First-principles data

| compound | symmetry | case | experimental value | theory | remark | result |
|---|---|---|---|---|---|---|
| cubic potassium metatantalate | - | -3.6% biaxial strain in the (001) plane | - | DFT-r2SCAN | doubtful | hole eff. mass (directional harmonic avg.) 1.416 m_e |
| ZnTe (zinc telluride) | F-43m | at 1.5 GPa | ZnTe (cubic ZnS type, F-43m) at ambient pressure: bulk modulus = 51 GPa (mean cation polyhedral modulus, equals crystal's by symmetry) | DFT-PBEsol | - | bulk modulus B 58 GPa |
| TiAl2 | I4/mmm | - | - | DFT-PBE | - | calculated bandgap 0.00 eV |
| B2 MgAg | Pm-3m | - | volume = 17.64 Å³/atom (diffraction) | optB88-vdW | - | mean atomic volume 18.2 Å³/atom |
| cubic aluminium antimonide | - | - | volume = 28.86 Å³/atom (diffraction) | DFT (LDA) | - | mean atomic volume 28.4 Å³/atom |
| γ-titanium monoaluminide | - | at 20 GPa | - | EAM (force field) | - | mean atomic volume 15.0 Å³/atom |
| zinc-blende aluminium arsenide | - | +0.5% uniaxial strain along [001] | unstrained AlAs (zinc blende, F-43m): band gap = 2.15 eV (300 K, indirect) | PBE0 | - | calculated bandgap 2.78 eV |
| T2-MgAl2C2 | - | at 2 GPa | - | GW (G0W0 from LDA) | - | calculated bandgap 2.44 eV |